Computed values

When bulk Si3N4 (amorphous) is measured, the band gap is 5.0 eV (stoichiometric). At the LDA level, the (0001) surface of beta-Si3N4 in P63/m (7.3 Å film) shows a calculated band gap of 1.89 eV. At the PBEsol level, S1 Te8(1 0 0) surface in C2 (film thickness 7.4 Å) shows a calculated band gap of 0.78 eV. At the optB88-vdW level, Ge1 Mg1 O4 Sn2 in Pm shows a calculated band gap of 1.12 eV. According to HSE06, a slab model of the (110) surface of Ag1 Cl1 (thickness: approx. 10 Å) has a calculated band gap of 2.39 eV. At the PBEsol level, Ba2 Nb1 O6 Ti1 in P4/mmm shows a calculated band gap of 0.00 eV. At the LDA (VWN) level, a 2D sheet of Ge1 S2 Sb2 Te2 in R3m (1-layer) shows a calculated band gap of 0.15 eV. According to PW91, a 2D sheet of Hf1 Se4 Sn1 has a calculated band gap of 0.00 eV. According to PBEsol, ordered ZrSn0.5Ge0.5O4 in I-42m has a calculated band gap of 2.48 eV. At the HSE06 level, a 2D sheet of Se4 Sn1 Ti1 shows a calculated band gap of 0.00 eV. At the RPBE level, ordered In0.8Al0.2As in R3m shows a calculated band gap of 0.00 eV. According to PBEsol, the (100) surface of Fe3NiP2 in Pmn21 (5.3 Å film) has a calculated band gap of 0.00 eV. At the PBE level, Hf1 N1 Ti1(0 1 0) surface in Cmmm (film thickness 11.3 Å) shows a calculated band gap of 0.00 eV. According to r²SCAN, C1 P1 Ti1 W1(11-20) surface in R3m (film thickness 7.8 Å) has a calculated band gap of 0.00 eV. According to HSE06, a 2D sheet of Bi1 S1 Sb1 Te2 in R3m (1-layer) has a calculated band gap of 1.71 eV. At the PBEsol level, Cd2 Mg1 Se1 Te2(0 1 0) surface in Cm (film thickness 11.2 Å) shows a calculated band gap of 1.66 eV. At the PBE level, Be2 Se2 Te3 Zn3 in Cm shows a calculated band gap of 0.81 eV. Experiment gives bulk ZnS (2H, P63mc) a band gap of 3.91 eV (2 K, gap at Gamma). At the PBE0@PBE level, hexagonal ZnS(10-10) surface (film thickness 10.0 Å) shows a calculated band gap of 4.10 eV. According to HSE06, a slab model of the (001) surface of Ge1 O2 (thickness: approx. 9 Å) has a calculated band gap of 3.57 eV. At the r2SCAN+D3(BJ)-ATM level, a 2D sheet of Mo3 S4 Se2 in Cm (2L) shows a calculated band gap of 1.02 eV. At the optB88-vdW level, a 2D sheet of Hf1 Ta1 Te4 in P2/m (3L) shows a calculated band gap of 0.00 eV. In experiments on PbBi2Te4 (R-3m), the band gap is 0.23 eV (an indirect gap, at 17 K, by angle-resolved photoemission, on a single crystal). At the HSE06 level, a 2D sheet of rucklidgeite (PbBi2Te4) (1-layer) shows a calculated band gap of 1.38 eV. When bulk CuAlTe2 (I-42d) is measured, the band gap is 2.06 eV. At the PBE level, chalcopyrite CuAlTe2(1 1 0) surface (film thickness 8.6 Å) shows a calculated band gap of 0.99 eV. According to PBEsol, the (010) surface of In2GaAl2P5 in Cm (7.9 Å film) has a calculated band gap of 1.31 eV. According to PBE0@PBE, the (001) surface of LiH in Fm-3m (4.0 Å film) has a calculated band gap of 3.80 eV. At the WC level, a slab model of the (0001) surface of Pb1 Ti3 (~10 Å thick, outermost Pb replaced by In) shows a calculated band gap of 0.00 eV. Measurements on W (Im-3m) find a band gap of 0 eV (a metal, no gap). According to r2SCAN+rVV10, W in Im-3m has a calculated band gap of 0.00 eV. In experiments on Hf0.5Ti0.5O2 (orthorhombic, Pbcn), the optical gap is 3.42 eV (film, annealed, indirect allowed transition, XPS Hf:Ti 0.38:0.62, optical absorption). According to PBEsol+U, ordered Hf0.5Ti0.5O2 in Pmn21 has a calculated band gap of 3.68 eV. According to PBE, a (100) film of TiSi (about 10 Å thick) has a calculated band gap of 0.00 eV. At the PBEsol level, Ag1 In1 S1 Se1(11-20) surface in R3m (film thickness 3.8 Å) shows a calculated band gap of 2.53 eV. Experimentally, TiS2 (C6, P-3m1) has an optical gap of 0.7 eV (298 K, Ti1+xS2, x near 0). At the LDA level, TiS2 in P63/mmc shows a calculated band gap of 0.00 eV. When TaNO (C2/m) is measured, the optical gap is 2.15 eV (roughly, at an unstated temperature). At the HSE06@PBE level, TaNO in C2/m shows a calculated band gap of 3.58 eV. At the PBE level, ordered Cd0.5Zn0.5Te(11-20) surface in R3m (film thickness 9.0 Å) shows a calculated band gap of 1.52 eV.